DFT results

- monoclinic AlVTe2O8 in #14: r²SCAN unit-cell edge length a 8.009 Å, unit-cell parameter b 4.825 Å, c-axis lattice parameter 17.666 Å, interaxial angle β 112.89 °; vs experiment: a = 7.935 Å (298 K, X-ray diffraction, on the paper's own axes)
- scheelite-type CaMoO4: r²SCANh (remark: of the electrons alone, at long wavelengths) index of refraction 1.89, double refraction 0.000656; vs experiment: refractive index 1.974 (powellite, tetragonal, at 589 nm), size of the birefringence 0.011 (powellite, at 589 nm)
- B2 TmZn: r²SCAN+D4 unit-cell edge length a 3.479 Å; vs experiment: a = 3.51 Å
- orthorhombic CsErZnTe3 in #63: r²SCAN+D3 average volume per atom 35 A^3/atom; vs experiment: volume 35.01 Å³/atom (153 K, diffraction)
- alpha-La2S3: r²SCAN energy required to separate the solid into free neutral atoms 5.85 eV/atom; vs experiment: La2S3 (phase not stated): cohesive energy 683.6 kcal/mol
- rock-salt BaO: r²SCAN+D3 maximum Gamma-point phonon wavenumber with the LO-TO correction 409 cm⁻¹, ωLO(Γ) 409 cm⁻¹; vs experiment: zone-centre LO phonon 425 cm⁻¹ (cubic)
- tetragonal LaOBr in #129: PBEsol average volume per atom 21 A^3/atom; vs experiment: volume 21.07 Å³/atom (diffraction)
- L21 Ni2TiIn: BLYP average volume per atom 15 A^3/atom
- cubic Ag in #225: B3LYP average volume per atom 19 A^3/atom; vs experiment: volume 17.06 Å³/atom (diffraction)
- B2 NiGa in #221: LAK average volume per atom 12 A^3/atom; vs experiment: volume 12.09 Å³/atom (diffraction)
- monoclinic ZnB12O14(OH)10 in #14: r²SCANh unit-cell edge length a 11.507 Å, unit-cell parameter b 8.561 Å, c-axis lattice parameter 8.648 Å, interaxial angle β 102.42 °
- beta-MnS in #216: PBEsol (remark: in its own antiferromagnetic order) net magnetic moment μ 0.0 μB/atom